First-principles data

* Ra5Sc4O11 (space group #139): HSE06 theoretical minimum direct energy gap 3.02 eV
* cadmium metastannate (space group #62): HSE06 theoretical minimum direct energy gap 2.64 eV [experimental value: band gap = 3.0 eV (powder)]
* Cs2SbF5 (space group #63): r²SCAN theoretical minimum direct energy gap 5.46 eV
* Li2ZnO2 (space group #137): HSE06 theoretical minimum direct energy gap 4.28 eV
* ilmenite-type zinc metagermanate (space group #148): GGA-PBEsol theoretical minimum direct energy gap 2.54 eV
* strontium magnesium tantalate (space group #165): r²SCAN theoretical minimum direct energy gap 4.18 eV
* LiSbO3 (space group C2/m): HSE06 theoretical minimum direct energy gap 4.82 eV
* BeZr6I12 (space group #148): HSE06 theoretical minimum direct energy gap 1.40 eV
* ScBe3AlC3 (space group R3m): HSE06 theoretical minimum direct energy gap 2.54 eV
* Zn2InNbO6 (space group #146): r2SCAN+rVV10 theoretical minimum direct energy gap 3.51 eV
* wurtzite aluminium antimonide: HSE06 theoretical minimum direct energy gap 1.64 eV [experimental value: AlSb (zincblende, F-43m): smallest direct gap = 2.3 eV (0 K, at zone centre)]
* SnS (space group P213): HSE06 theoretical minimum direct energy gap 2.28 eV [experimental value: SnS (alpha-SnS, orthorhombic Pnma): smallest direct gap = 1.3 eV (single crystal, 300 K, spectroscopic ellipsometry)]
* Sn2SiO4 (space group #15): r2SCAN+rVV10 theoretical minimum direct energy gap 1.92 eV
* K3Au3As2 (space group P-3m1): HSE06 theoretical minimum direct energy gap 2.35 eV
* WO3 (space group Pnma): HSE06 theoretical minimum direct energy gap 3.57 eV [experimental value: WO3 (P21/c): smallest direct gap = 3.5 eV (direct optical gap, photoelectrochemical)]
* CuAlSiSe4 (space group #82): HSE06+D3 theoretical minimum direct energy gap 2.36 eV, ρ 4.78 g cm⁻³, decomposition energy (negative if stable) 19 meV/atom [experimental value: CuAlSiSe4 (tetragonal): density = 4.23 g/cm³]
* 2H-tungsten(IV) selenide (space group #194): HSE06 theoretical minimum direct energy gap 1.94 eV [experimental value: smallest direct gap = 1.62 eV (300 K, piezoreflectance)]
* CsBS2 (space group #15): HSE06 theoretical minimum direct energy gap 4.33 eV
* dolomite-type BaTi(BO3)2 (space group R-3): HSE06 theoretical minimum direct energy gap 4.24 eV
* Ba3Se2F2 (space group #166): r2SCAN+rVV10 theoretical minimum direct energy gap 2.68 eV
* CeTh2O6 (space group #71): HSE06 theoretical minimum direct energy gap 3.56 eV
* Li4SiS4 (space group Pnma): HSE06 theoretical minimum direct energy gap 4.37 eV
* IrB3S3 (space group #8): HSE06 theoretical minimum direct energy gap 3.44 eV
* LaBe3N3 (space group #223): HSE06 theoretical minimum direct energy gap 3.03 eV